Simulation summary

PBE run on GeSi4Sn3 in R3 finished: calculated Eg = 0.0 eV
PBE run on SnSiO4 in C2, (100) surface, 10.0 Å film finished: electron affinity χ = 6.9 eV
PBEsol run on LaO8Ta2Y in C2 finished: formation energy = -3.3 eV/atom
PBEsol run on WMo3N4 in Cm, Sn substituting for W (site 1 of 2), 1 in 4 finished: substitution energy = 4.3 eV
HSE06@PBE run on TlGaTe2 in I4/mcm, (101) surface, 7.9 Å film finished: calculated minimum direct band gap = 1.675 eV
PBEsol run on MgN2Sn in P3m1, (11-20) surface, slab thickness = 5.1 Å finished: electron affinity χ = 4.9 eV
r²SCAN run on Cu2HfP2 in P-3m1, (0001) surface, 18.2 Å film (remark: doubtful: it includes the strain energy of another functional's geometry) finished: surface energy per unit area = 0.7 J/m²
PBE0@PBE run on SSeZn2 in P6_3mc, (10-10) surface, slab thickness = 10.1 Å finished: electron affinity χ = 3.2 eV
PBE+D3(BJ) run on Mo4STe7 in Pm finished: unit-cell parameter a = 6.222 Å, b lattice parameter = 3.407 Å, c-axis length = 13.18 Å, volumetric mass density = 7.790 g/cc, nearest-neighbor distance averaged over all atoms = 2.663 Å, β (conventional cell) = 92.81 °
PBE run on HfZrSeSO4, sheet finished: nearest-neighbor distance averaged over all atoms = 2.014 Å, out-of-plane distance between the outermost atoms = 5.699 Å, unit-cell parameter a = 3.371 Å, b lattice parameter = 4.093 Å, mean nearest-neighbour distance of S = 1.756 Å, mean nearest-neighbour distance of O = 2.014 Å
PBE run on zinc-blende GeSi in F-43m, neutral vacancy on the Ge sublattice (VGe), calculated in a cell of 32 atoms (remark: doubtful: the moment doesn't fit the electron count, so bands are partly filled on this k-mesh) finished: M_tot per cell = 0.665 μB, highest spin moment of any atom = 0.038 μB
r2SCAN+SOC run on HfSe, film with its surfaces parallel to the (11-20) planes, ca. 9 Å thick finished: DOS near EF (about ±0.2 eV) = 0.499 states/eV per atom
r²SCAN run on delafossite CuGaO2, (11-20) surface, slab thickness = 7.4 Å finished: surface energy per unit area = 1.2 J/m²
PET-OMAD-S (machine-learned potential) run on Ge2PbSi in Cm finished: volume = 26 Å³/atom
PBEsol run on CN3Nb2Ti2 in I4/mmm (remark: doubtful: it includes the strain energy of another functional's geometry) finished: ΔE_mix vs. P4/mmm TiNbN2 and P4/mmm TiNbC2 = -28.67 meV atom⁻¹
PBEsol run on Bi8O8Se3Te in C2/m finished: mean interatomic distance between selenium and its 20 nearest neighbouring atoms = 3.551 Å, mean interatomic distance between tellurium and its 20 nearest neighbouring atoms = 3.558 Å
PBEsol run on CsCl-type CoFe, (110) surface, slab thickness = 9.9 Å finished: work function Φ = 5.0 eV
PBEsol run on GaTi2, film with its surfaces parallel to the (10-10) planes, thickness ≈ 8 Å, Tl substituted for the outermost Ga finished: DOS near EF (about ±0.2 eV) = 1.334 states/eV per atom
MACE-MPA-0 (machine-learned potential) run on W2Si3Ge in Amm2, (010) surface, 6.9 Å film finished: surface energy per unit area = 1.7 J/m²
PBE run on ReFe3 in P63/mmc, Ti substituting for Re, 1 in 6 (remark: doubtful) finished: M_tot per cell = 4.651 μB
SevenNet-l3i5 (machine-learned potential) run on CrPS4 in C2/m, neutral vacancy on the Cr sublattice (VCr), 36-atom simulation cell, with respect to the elemental phases (remark: doubtful: it includes the strain energy of another functional's geometry) finished: E_f = 3.3 eV
PBE+D3(BJ) run on Zn2SiGeN4 in Pc (remark: doubtful: it includes the strain energy of another functional's geometry) finished: ΔE_mix vs. Pna21 ZnGeN2 and Pna21 ZnSiN2 = 2.604 meV atom⁻¹
PBEsol run on O8SiSn2Ti in P3m1 finished: hole effective mass (harmonic mean over directions) = 3.067 m_e
r2SCAN+D3(BJ) run on Ga3PSb2 in Imm2 finished: calculated Eg = 0.6 eV
PBEsol run on zircon-type O4PY, (110) surface, slab thickness = 4.9 Å finished: surface energy per unit area = 0.9 J/m²
optB88-vdW run on BiIn, film with its surfaces parallel to the (100) planes, ca. 7 Å thick finished: calculated Eg = 0.0 eV
PBE run on PtTe in R-3m finished: unit-cell parameter a = 4.004 Å, c-axis length = 20.51 Å; vs expt.: a = 3.961, c = 19.815 Å (ZrCl-type rhombohedral, 200 K, hexagonal setting, single crystal x-ray diffraction)
PW91 run on GaInO4Zn in R3m, Cd-on-Zn substitution (CdZn), sublattice concentration 1/7 (remark: doubtful: it includes the strain energy of another functional's geometry) finished: substitution energy = 1.0 eV
r²SCAN run on Al2GaP3 in Imm2, (010) surface, slab thickness = 17.5 Å (remark: doubtful: it includes the strain energy of another functional's geometry) finished: surface energy per unit area = 1.1 J/m²
r²SCAN run on MgPPd5 in P4/mmm, neutral Mg on the P site (MgP), calculated in a cell of 28 atoms finished: DOS near EF (about ±0.4 eV) = 0.438 states/eV per atom
LDA run on HfO4Zr in Pmmn, (100) surface, slab thickness = 7.1 Å finished: calculated minimum direct band gap = 3.544 eV
PBE run on Cl5K4Na in C2/m, (100) surface, slab thickness = 6.4 Å finished: VBM depth below vacuum = 5.0 eV